hexagonal diamond Sn, (10-10) surface plane, 8.0 Å slab, dangling bonds saturated with H | DFT-PBEsol | distance between the film's outermost nuclei other than H: 5.200 Å | shortest distance between two atoms other than H: 2.803 Å
AlInSbP (No. 8) | PET-OMat-S+D3(BJ) (machine-learned potential) | bulk modulus: 59 GPa
ZrHfSe2Te2 (No. 164), substitutional Nb impurity at the Hf site (Nb_Hf), 1/4 substitution | r²SCAN+rVV10 (remark: doubtful: it includes the strain energy of another functional's geometry) | substitution energy: 1.5 eV
Ba3Sr (Fm-3m), (110) surface, 6.8 Å film | rSCAN (remark: doubtful: it includes the strain energy of another functional's geometry) | surface energy: 0.3 J/m2
Ir2YSi2 (No. 139) | DFT-r2SCAN | volume: 16 Å³/atom [experimental value: Ir2YSi2 (P4/nmm): volume = 16.12 Å³/atom (293 K, diffraction)]
GeIn2Te4, neutral antisite Ge on the In sublattice (Ge_In) in a sheet, periodic cell with 28 atoms | DFT-r2SCAN | density of states within about 0.4 eV of the Fermi level: 0.289 states/eV per atom
ZrSiC2 (No. 156) | DFT-PBE | lattice constant a: 3.342 Å | lattice constant c: 11.13 Å
AlGaO3 (No. 148), substitutional Co impurity at the Ga site (Co_Ga), 1/8 substitution | DFT-r2SCAN | net spin moment of the cell: 4 μB | largest spin moment on one atom: 2.929 μB